{"formula": "Mo3WTe8", "case": "isolated sheet", "xc": "PET-OMat-S (machine-learned potential)", "formation energy [eV per atom]": -0.23}
{"formula": "chalcopyrite MgSiAs2", "sg": "I-42d", "case": "Ga_Si, 1 in every 8 substituted", "xc": "DFT-r2SCAN", "lattice constant a [Å]": 5.924, "lattice constant c [Å]": 10.73, "mean distance from the doped site to its 4 nearest neighbours [Å]": 2.442, "change in volume per atom [%]": 0.748}
{"formula": "YGaO3", "sg": "R32", "xc": "MACE-MPA-0 (machine-learned potential)", "volume [Å³ per atom]": 12.5}
{"formula": "MnP-type RhGe(100)", "case": "film 5.7 angstroms in thickness", "xc": "DFT-PBE", "remark": "doubtful: it includes the strain energy of another functional's geometry", "surface energy [J/m²]": 1.89}
{"formula": "NbWSe4", "sg": "P-6m2", "case": "Bi_W, 1 in every 4 substituted", "xc": "PBE+D3(BJ)", "lattice constant a [Å]": 3.456, "lattice constant c [Å]": 12.47, "mean distance from the doped site to its 6 nearest neighbours [Å]": 2.783, "change in volume per atom [%]": 4.903}
{"formula": "MnP-type VS", "xc": "DFT-PBEsol", "lattice constant a [Å]": 5.771, "lattice constant b [Å]": 3.152, "lattice constant c [Å]": 5.722, "density [g/cm³]": 5.297, "mean distance to the nearest neighbour [Å]": 2.305, "shortest distance between two atoms [Å]": 2.305, "measured": "a = 5.854, b = 3.31, c = 5.825 Å (diffraction, on the paper's own axes); VS (phase not stated): density = 4.89 g/cm³ (specific gravity)"}
{"formula": "CrFeAl2", "sg": "P4/mmm", "xc": "DFT (LDA)", "density of states within about 0.4 eV of the Fermi level [states/eV per atom]": 0.847, "largest spin moment on one atom [μB]": 2.175}
{"formula": "NaCl-type SrTe", "xc": "WC", "volume [Å³ per atom]": 36.1}
{"formula": "TaWMo2Se8", "sg": "Pmm2", "case": "Sb_Se (next to 1 Mo and 2 W), 1 in every 16 substituted", "xc": "PBE+D3(BJ)", "substitution energy [eV]": 1.88}
{"formula": "AlIn2GaTe4", "sg": "I222", "xc": "PET-OMAD-S (machine-learned potential)", "highest zone-centre vibration of the computed cell [cm⁻¹]": 198.0}
{"formula": "Na2SeO4", "sg": "Fddd", "xc": "DFT-PBEsol", "static dielectric constant": 6.3}
{"formula": "Ni4Bi3AsP4", "sg": "P1", "xc": "DFT-PBEsol", "density of states within about 0.4 eV of the Fermi level [states/eV per atom]": 0.411, "energy of mixing from NiAsP and NiBiP in the Pca21 structure [meV/atom]": 33.99}
{"formula": "Pt3Al", "sg": "P4/mbm", "case": "Ni_Pt (site 1 of 3), 1 in every 24 substituted", "xc": "DFT-PBEsol", "density of states within about 0.4 eV of the Fermi level [states/eV per atom]": 0.554}
{"formula": "ZrTiSi2", "case": "thin (100)-oriented layer, ≈8-Å-thick layer with the outermost Ti substituted by Hf, indices in the ordered crystal's lattice basis", "xc": "DFT-PBE", "mean distance to the nearest neighbour [Å]": 2.528, "height between the outermost atoms [Å]": 5.794, "distance from a replaced site to the nearest atom of the rest of the film [Å]": 2.609}
{"formula": "CdZnSeTe", "sg": "R3m", "case": "(11-20) surface, 6.6 Å film", "xc": "Stillinger-Weber (force field)", "surface energy [J/m²]": 0.75}
{"formula": "Mg4SiGe", "sg": "R-3m", "xc": "PET-OMat-S (machine-learned potential)", "volume [Å³ per atom]": 21.7}
{"formula": "SiH", "sg": "P-3m1", "case": "isolated sheet, N = 2 layers", "xc": "rev-vdW-DF2", "cleavage energy [J/m²]": 0.19}
{"formula": "VTiCN(11-20)", "sg": "R3m", "case": "film 7.4 angstroms in thickness", "xc": "DFT-PBEsol", "computed band gap [eV]": 0.00}
{"formula": "In6NP5", "sg": "P2", "xc": "DFT-PBE", "lattice constant a [Å]": 5.812, "lattice constant b [Å]": 5.816, "lattice constant c [Å]": 9.143}
{"formula": "In6Se5S", "sg": "Cm", "xc": "MACE-MPA-0+D3(BJ) (machine-learned potential)", "lowest optical phonon at the zone centre (negative if imaginary) [cm⁻¹]": 42.03}
{"formula": "WTiSi2", "sg": "Pmm2", "case": "V_W×, periodic cell with 32 atoms", "xc": "DFT-r2SCAN", "density of states within about 0.4 eV of the Fermi level [states/eV per atom]": 0.468}
{"formula": "CaCu2ZrSn2", "sg": "R3m", "xc": "MACE-MPA-0 (machine-learned potential)", "formation energy [eV per atom]": -0.40}
{"formula": "TiW4(010)", "sg": "Fmmm", "case": "film 9.0 angstroms in thickness", "xc": "DFT-PBE", "remark": "doubtful: it includes the strain energy of another functional's geometry", "surface energy [J/m²]": 3.00}
{"formula": "SnSi4C5", "sg": "P3m1", "case": "C_i×, periodic cell with 30 atoms", "xc": "DFT-PBE", "net spin moment of the cell [μB]": 2, "largest spin moment on one atom [μB]": 0.369}
{"formula": "CrPS4", "sg": "C2/m", "case": "isolated sheet, N = 2 layers", "xc": "DFT (LDA)", "ionization potential [eV]": 5.62}
{"formula": "MgZn4O5", "sg": "Imm2", "xc": "DFT-PBEsol", "volume [Å³ per atom]": 11.8}
{"formula": "Al5P4As", "sg": "R3m", "case": "V_Al× (site 3 of 5), 30 atoms per supercell, pure elements as reference", "xc": "PBEsol+D3", "remark": "doubtful: it includes the strain energy of another functional's geometry", "formation energy [eV]": 5.04}
{"formula": "CoPd(10-10)", "sg": "R-3m", "case": "film 6.2 angstroms in thickness", "xc": "r2SCAN+rVV10", "computed band gap [eV]": 0.00, "measured": "bulk Pd0.5Co0.5 (alloy): band gap = 0 eV (metallic, no gap)"}
{"formula": "rhombohedral Bi", "sg": "R-3m", "case": "(11-20) surface, 4.6 Å film", "xc": "DFT (LDA)", "density of states within about 0.2 eV of the Fermi level [states/eV per atom]": 0.320}
{"formula": "TiO2(11-20)", "sg": "P6_222", "case": "film 6.7 angstroms in thickness", "xc": "DFT-PBEsol", "surface energy [J/m²]": 0.55, "measured": "TiO2 (rutile, P42/mnm): mean surface energy = 2.2 J/m² (calorimetry)"}
{"formula": "Mg4TiN4", "sg": "P-43m", "case": "C_N, x_C = 25%", "xc": "DFT-r2SCAN", "net spin moment of the cell [μB]": 1, "largest spin moment on one atom [μB]": 0.389}
{"formula": "WSeS", "sg": "P-6m2", "xc": "DFT-r2SCAN", "computed widest gap near the Fermi level [eV]": 0.704, "computed gap between filled and empty levels [eV]": 0.704, "measured": "WSeS (P3m1): optical gap = 1.89 eV (film, 1 layer, 4 K, reflectance contrast and photoluminescence)"}